At the r2SCAN level, AlGa3Co8Ta4 [P4/mmm] shows a volume of 12.9 Å³/atom.

At the r²SCAN+rVV10 level, Ag4CsSb2 [R-3m] shows a volume of 26.7 Å³/atom.

According to r2SCAN, Ni2NbTa3 [Cmmm] has a volume of 15.5 Å³/atom.

At the r2SCAN level, Eu4ZrN4 [C2/m] shows a volume of 17.3 Å³/atom.

At the r2SCAN level, Al [P-3m1] shows a volume of 16.3 Å³/atom. In experiments on Al (Fm-3m), the volume is 16.41 Å³/atom (diffraction).

According to r2SCAN, GdLi31PO8Cl15 [P4mm] has a volume of 13.8 Å³/atom.

At the r²SCAN+rVV10 level, Ta2O5 [C2/m] shows a volume of 13.7 Å³/atom. When Ta2O5 (Pmmm) is measured, the volume is 12.73 Å³/atom (diffraction).

At the r2SCAN level, Os5Ti3Ge2 [R-3m] shows a volume of 14.2 Å³/atom.

At the r²SCAN+rVV10 level, YCdAsSe [C2/m] shows a volume of 26.4 Å³/atom.

At the r2SCAN level, Cu3La3As4 [I-43d] shows a volume of 21.1 Å³/atom.

At the r2SCAN level, TiFeOs2Al2 [Cmmm] shows a volume of 13.6 Å³/atom.

According to r2SCAN, Sn3Mg5SrN8 [P1] has a volume of 15.3 Å³/atom.

At the optB86b-vdW level, tellurium hexafluoride [R-3] shows a volume of 14.9 Å³/atom.

According to r2SCAN, RuNiLa [Imma] has a volume of 17.6 Å³/atom.

According to r2SCAN, NiCoGeAs [Pmn21] has a volume of 13.3 Å³/atom.

At the r2SCAN level, EuY17Ga5SiO36 [Cm] shows a volume of 13.3 Å³/atom.